Computed values

Within r2SCAN meta-GGA, ordered CsSrP₀.₅As₀.₅ (space group P4mm) (-2.25% biaxial (001) strain at constant perpendicular cell length) is found to have a theoretical energy band gap of 1.76 eV.

Within r2SCAN meta-GGA, Pt₄GeTe₅ (space group R3̄m) is found to have a lattice constant a of 3.977 angstrom, a lattice parameter c of 48.21 angstrom, a ρ of 11.25 g cm⁻³ and a ⟨dNN⟩ of 2.777 angstrom.

Within HLE17, PtPu (space group Cmcm) is found to have a N(E) within ~0.2 eV of EF of 1.819 states/eV per atom, an average Fermi velocity of 1.156 10⁵ m/s, a near-EF spin polarization of 93.88 % and a maximum local spin moment of 5.686 Bohr magnetons.

Ti₂ScN₃ (space group P3̄m1) was studied in PET-OMAD-S (machine-learned potential), where its atomic volume equals 9.8 Å³/atom.

Within PET-OMAD-S (machine-learned potential), Al₅PdY (space group P4/mmm) is found to have an atomic volume of 18.0 Å³/atom.

Within AM05, CrB (space group Cmcm) is found to have an atomic volume of 8.1 Å³/atom. Experimentally, CrB (Cmcm) has a volume of 8.50 Å³/atom (diffraction).

ordered Cd₀.₁₂₅Hg₀.₃₇₅Zn₀.₅Se (space group P3m1) was studied in Stillinger-Weber (force field), where its atomic volume equals 25.2 Å³/atom.

Cd₂KF₅ (space group Immm) was studied in rSCAN, where its theoretical minimum direct energy gap equals 4.234 eV.

Ta2GaCl6 (space group C2/m) (-1.5% biaxial strain in the (001) plane) was studied in DFT-LDA, where its theoretical energy band gap equals 0.00 eV.

Within HSE06 hybrid DFT, AgCdInSe3 (space group P1) (Cm order with 71% unlike pairs) is found to have a theoretical energy band gap of 0.78 eV.

Within r2SCAN meta-GGA, Y₃Ba₇O₂ (space group Cmmm) (remark: doubtful: it relaxed to a cell whose proportions differ from the given one's by over 8%) is found to have an atomic volume of 39.2 Å³/atom.

La2Rh4CoBi3 (space group P-4m2) was studied in MACE-MPA-0 (machine-learned potential), where its bulk modulus B0 equals 97 GPa.

Within WC, CuV3O8 (space group C2/m) (+1% biaxial strain in the (010) plane) (remark: doubtful: the result may have an error that comes from the set-up or the analysis) is found to have a total magnetic moment per atom of 0.00 μB per atom.

CdAu₂SiSe₄ (space group Pmn2₁) was studied in M05, where its theoretical energy band gap equals 2.70 eV.

Nb₄B₂TiSe (space group P6̄m2) was studied in MACE-MPA-0 (machine-learned potential), where its atomic volume equals 15.2 Å³/atom.

Within DFT-LDA, La2Sc4Sb2S (space group Cm) (on the lattice of La2Sc4As2S) is found to have a N(E) within ~0.2 eV of EF of 0.944 states/eV per atom.

VW₃Se₈ (space group P6̄m2) ((101̄0) in-plane biaxial strain of +1.6%) was studied in HSE06+D3(BJ), where its maximum local spin moment equals 1.288 Bohr magnetons.

Within r2SCAN meta-GGA, InZr₆Hf (space group Amm2) is found to have a ρ of 7.629 g cm⁻³, a ⟨dNN⟩ of 3.143 angstrom, a lattice constant a of 8.913 angstrom, a cell parameter along the b axis of 6.417 angstrom and a lattice parameter c of 19.20 angstrom.

Within PBEsol+D3(BJ), ordered Cd₀.₅Zn₀.₅Se (space group P3m1) is found to have an atomic volume of 24.3 Å³/atom.

In₃Ir₂Co (space group P3̄m1) was studied in MS1, where its total magnetic moment per atom equals 0.25 μB per atom.

Within v2-sregTM, Mn₅Ba₅O₁₃ (space group P4/m) is found to have a N(E) within ~0.4 eV of EF of 0.108 states/eV per atom, a near-EF spin polarization of 99.55 % and a maximum local spin moment of 3.500 Bohr magnetons.

Within PET-OMat-S (machine-learned potential), Fe₂Sr₃O₄F₂ (space group I4/mmm) (remark: without LO-TO splitting) is found to have a top zone-centre optical mode of 759 cm-1.

Within mBEEF, Fe₅Ge (space group P3̄m1) (in the ferromagnetic phase) is found to have a total magnetic moment per atom of 2.10 μB per atom.

Ag₃CoTi₄ (space group P4/mmm) was studied in GGA-PBEsol (remark: doubtful: it relaxed to a cell whose proportions differ from the given one's by over 8%), where its atomic volume equals 15.4 Å³/atom.